With HSE06+D3, we obtain for 3R-MoSe2 (R3m) (+1% uniaxial strain along [0001]) an a of 3.264 Å, a unit-cell parameter c of 19.82 Å, a mass per unit volume of 6.916 g cm⁻³, an average distance from each atom to its closest neighbor of 2.506 Å, a shortest bond length from Se to its first coordination sphere of 2.506 Å and a longest Se bond length in the first coordination shell of 2.507 Å. In the lab, unstrained MoSe2 (3R, R3m) shows a = 3.292, c = 19.392 Å. In the lab, unstrained MoSe2 (P63/mmc) shows a density of 6.9 g/cm³.
Calculations on CaGe₂O₅ (P1̄, triclinic) (at 12 GPa) with r2SCAN meta-GGA yield a mean atomic volume of 11 Å^3/atom. When CaGe2O5 (P-1) at ambient pressure is measured, the volume is 11.35 Å³/atom (diffraction).
Calculations on BaSbAs (P21/m) with OFR2 yield a calculated E_gap of 0.0 eV.
Calculations on AlGa₄N₂P₃ (R3m, rhombohedral) with DFT-LDA yield an enthalpy of formation of -0.5 eV/atom.